tetragonal U2Ir2Ga intermetallic (P4/mbm)
functional: r²SCAN
magnetic moment: 0.68 Bohr magnetons per atom

orthorhombic Na2FeSnS4 (sodium iron tin sulfide) (Fmm2)
functional: rSCAN
magnetic moment: 0.00 Bohr magnetons per atom

orthorhombic ordered W0.5Mo0.5IrCo2 (Amm2)
functional: SevenNet-0 (machine-learned potential)
softest optical mode frequency at q = 0 (negative if unstable): 47.88 1/cm

Sr3CaSe4 (Pm-3m), +2.25% shear strain between [110] and [001]
functional: HSE06@PBE
calculated direct gap E_g,dir: 3.036 eV

rhombohedral TiTaCo3Cu intermetallic (R3m)
functional: r²SCAN
unit cell dimension a: 4.762 Å
length of lattice vector c: 11.33 Å
mass per unit volume: 10.50 g/cm^3
nearest-neighbor distance averaged over all atoms: 2.462 Å

orthorhombic PbCd3SeTe3 (Pmm2), -0.5% biaxial strain in the (001) plane
functional: PET-OMat-S (machine-learned potential)
strain energy: 0.167 meV/atom
mean biaxial stress (tension positive): -0.143 GPa

rhombohedral Mo3Co3Cu intermetallic (R3m)
functional: EAM (force field)
B_0: 129 GPa

monoclinic ordered Pb2MgSe1.5Te1.5 (Cm), at 1.5 GPa
functional: PBEsol
average volume per atom: 27.4 Å3/atom

monoclinic LiLa2RuO6 (lithium lanthanum ruthenium oxide) (C2/m), -3.6% biaxial strain in the (001) plane
functional: SevenNet-l3i5 (machine-learned potential)
average volume per atom: 12.0 Å3/atom
experimental value: unstrained LiLa2RuO6 (P21/c): volume = 12.20 Å³/atom (diffraction)

tetragonal Ta8Co intermetallic (I4/mmm)
functional: HSE06
ΔH_f: 0.04 eV/atom

BaRh2S6 (P-31m)
functional: HSE06
ΔH_f: -0.57 eV/atom

orthorhombic Cs3AgH4 (cesium silver hydride) (Imm2)
functional: PBEsol
average volume per atom: 24.1 Å3/atom